DFT results

| Formula | Symmetry | Case | Theory | Remark | Result | measured |
|---|---|---|---|---|---|---|
| In3NiHo2 | P6_3/mmc | - | PBE | - | formation enthalpy -0.33 eV/atom | - |
| L10 FeNi | - | uniaxially strained by +1.6% along [001] | PBEsol | - | N(E) within ~0.2 eV of E_F 0.645 states/eV per atom; average Fermi velocity 4.557 10⁵ m/s; spin polarisation near the Fermi level -29.93 %; highest spin magnetic moment among all atomic sites 2.525 μ_B; strain energy per atom 1.882 meV/atom; σ (uniaxial, tension positive) 3.523 GPa | unstrained FeNi (alloy, Fm-3m): ordered moment = 2.6 μB (for Fe, neutron diffuse scattering) |
| W2Se3Te | - | two-dimensional structure, uniaxial ΔL/L_0 = -1.5% along the in-plane direction orthogonal to a shortest lattice vector | PBEsol | doubtful | E_vac − E_CBM 3.73 eV | - |
| cubic perovskite magnesium metatitanate | - | - | PBEsol | - | lowest ω_opt(Γ) (< 0 if imaginary) -248.1 cm⁻¹; direction-averaged optical dielectric constant 6.404; long-wavelength refractive index n_∞ averaged over polarisation directions 2.531; optical birefringence (extraordinary minus ordinary) 0.000 | MgTiO3 (geikielite (hexagonal), R-3): refractive index = 2.19 (mean index) |
| SnZnCu2O4 | P-3m1 | - | PBEsol | - | a 3.247 Å; c lattice constant 11.44 Å; volumetric mass density 5.963 g/cm3; mean NN distance 1.886 Å | - |
| SnHf2S3Se3 | - | two-dimensional structure, +3% in-plane biaxial strain | HSE06@PBE | - | VBM depth below vacuum 6.71 eV | - |
| anatase hafnium dioxide | - | - | SevenNet-0 (machine-learned potential) | - | V/N 14.2 Å^3/atom | HfO2 (P21/c): volume = 11.53 Å³/atom (diffraction) |
| Ge2Sn3Si3 | R3m | under 1 GPa pressure | PBEsol | - | relative volume change -1.526 % | - |
| Ti2ZrHfO8 | P422 | uniaxially strained by -3% along [110] | PBEsol | - | conduction-band effective mass 3.14 m_0 | - |
| CrMoO6 | Pm | - | r2SCAN+rVV10 | - | conduction-band effective mass 5.09 m_0 | - |
| moganite (silicon dioxide) | - | uniaxially strained by +1% along [001] | mBJ | - | hole effective mass (harmonic mean over directions) 3.903 m_0 | - |
| NiC2N2S2 | - | two-dimensional structure | LDA | - | mean NN distance 1.400 Å; geometric thickness (center to center of the outermost atoms) 3.009 Å; a 3.481 Å; b lattice parameter 10.22 Å; average Ni-site bond length (2 nearest neighbors) 1.844 Å | - |